First-principles data

Q: What does the study of a defect (r2SCAN+rVV10, against HSE06's band edges) give for a P interstitial in rhombohedral aluminium monosulfide (R3m, no. 160)?
A: The defect's formation energy in mid-gap, under the growth that favours it is 2.31 eV and the interstitial's formation energy in mid-gap, from its element is 0.85 eV.

Task: estimate the a hybrid's calculation of manganese's light (HSE06 ΔSCF on r2SCAN+U's structure, scaled to measurement) result for trigonal SrGeTeO6 (P312, no. 149) (ion: Mn2+, site: Sr).
Answer: energy of Mn²⁺'s emission 2.61 eV

Task: estimate the r²SCAN result for a (100)-oriented tetragonal Pr2VSbO8 surface (I-4m2, no. 119) (slab: large).
Answer: adsorption energy of H2O by the try's functional -0.85 eV, adsorption energy of NH3 by the try's functional -0.94 eV and adsorption energy of H2O less that of NH3 by the try's functional 0.08 eV

Q: What does RPBE give for a (100)-oriented cubic Ca3TlN surface (Pm-3m, no. 221) (remark: on the Ca2N side of (100), next to Ca and N)?
A: The barrier to splitting gaseous N2 in RPBE is 1.95 eV and the transition-state energy for splitting N2 in RPBE is 1.95 eV.

Q: What does r²SCAN give for orthorhombic Sc3AsS (Pnma, no. 62)?
A: The bulk modulus is 97 GPa.

Task: estimate the r²SCAN result for a dilute Zn dopant in orthorhombic TiTa2C3 (Immm, no. 71).
Answer: heat of solution of Zn 2.44 eV, heat of solution of Zn at saturation 2.44 eV and change of volume by one atom of Zn 1.3 Å³

Q: What does r²SCAN give for a neutral O vacancy in Dy2MgSnO6 (P21/c) (remark: 4f moments left out)?
A: The change of the net moment by a vacancy is 0.00 μB.

Q: What does band alignment in G0W0 (on r2SCAN's bands) give for a (001)-oriented orthorhombic AlSiP3 surface (Pnma, no. 62)?
A: The ionisation energy by G0W0 at the most stable face is 5.76 eV and the electron affinity by G0W0 at the most stable face is 4.80 eV.